DFT results

GaBN$_{2}$ (No. 115), +2% uniaxial strain along [110], other dimensions held by SCAN+rVV10 (remark: doubtful: the result may have an error that comes from the set-up or the analysis) => m$_{h}$* (harmonic average over directions) 0.539 mₑ
PdIn (Pm-3m), +3% biaxial strain in the (111) plane by GGA-PBEsol (remark: doubtful) => average v$_{F}$ 9.592 10⁵ m/s, strain energy 18.20 meV atom⁻¹
Fe$_{2}$PtPd$_{3}$Ir$_{2}$ (No. 47), on the lattice of Fe2PtPd3Ni2 by GGA-PBEsol => magnetization M 0.95 μ_B/atom
ScSbGa$_{2}$O$_{6}$ (No. 146) by HSE (remark: doubtful: it includes the strain energy of another functional's geometry) => formation energy from the elements -2.12 eV per atom
TiSn$_{2}$S$_{4}$Se$_{2}$ (No. 12) by HSE => calculated E$_{g}$ (direct) 1.087 eV
NbPd3Pt5 (Imm2) by MACE-MPA-0 (machine-learned potential) => volume 15.7 Å³ per atom
cubic Ag$_{3}$PO$_{4}$, +1.5% biaxial strain in the (001) plane by r²SCAN => calculated band gap 0.56 eV
MnCoCl3I (P1) by HSE (remark: not the ground state) => largest atomic spin magnetic moment 4.524 μ_B
Cr$_{4}$GeC$_{2}$As (No. 187) by AM05 (remark: doubtful: it includes the strain energy of another functional's geometry) => formation energy from the elements -0.05 eV per atom
BaNi$_{3}$Si (No. 129) by HSE => volume 17.0 Å³ per atom
C10H4Cl4N2O2 (C2/c) by rVV10 => volume 13.2 Å³ per atom; vs experiment: volume = 13.57 Å³/atom (173 K, diffraction)
AgMnPO$_{5}$ (No. 2) by GGA-PBEsol => largest atomic spin magnetic moment 2.407 μ_B